Crystal; Symmetry; System; measured; Method; Remark; Result
YNbMo₄; F4̄3m; -; -; PET-OMat-S (machine-learned potential); -; formation enthalpy 0.09 eV per atom
In₂AlNAs₂; P3m1; -; -; DFT (PBE); -; atomic volume 22.8 Å³ per atom
TaSiC₂; P3m1; -; -; SevenNet-l3i5 (machine-learned potential); -; "Hill shear modulus 65.56 GPa; VRH-averaged elastic modulus E 177.3 GPa; elastic stiffness constant C11 309.1 GPa; elastic stiffness constant C12 135.8 GPa; elastic stiffness constant C13 147.9 GPa; elastic stiffness constant C33 321.9 GPa"
Li₂MgSb; P4/mmm; -; -; DFT (PBE); without LO-TO splitting; ω_max(Γ) 336 cm-1
Ta₂S₅; Cmmm; -; -; vdW-DF; -; atomic volume 25.8 Å³ per atom
Hf₃Pt; P6₃/mmc; -; -; LDA (VWN); -; DOS within ~0.2 eV of E_F 1.043 states/eV per atom
scandium sesquioxide (Sc₂O₃); R3̄c; at p = 4 GPa; Sc2O3 (Ia-3) at ambient pressure: band gap 6.3 eV; DFT (PBE); -; computed band-gap energy 4.30 eV
ZrTi₂Nb₂N₅; R3m; -; -; AM05; -; DOS within ~0.2 eV of E_F 0.437 states/eV per atom
CsCl-type MgSc; -; -; -; DFT (PBEsol); without LO-TO splitting; ω_max(Γ) 267 cm-1
Al₃In; I4/mmm; (001) in-plane biaxial strain of -1%; -; RPBE; -; "DOS within ~0.2 eV of E_F 0.460 states/eV per atom; ⟨v_F⟩ 14.14 10⁵ m/s"
Hf₃ZrN₄; Cmmm; same cell size and shape as Hf₃TiN₄; -; r2SCAN+D3(BJ)-ATM; -; "DOS within ~0.2 eV of E_F 0.293 states/eV per atom; Hill shear modulus 186.3 GPa; VRH-averaged elastic modulus E 473.7 GPa; ν_VRH 0.272; longitudinal sound speed in the polycrystalline material 6.812 km/s; polycrystalline shear wave velocity 3.815 km/s"
InB₂N₃; P3m1; -; -; DFT (PBE); -; computed band-gap energy 0.00 eV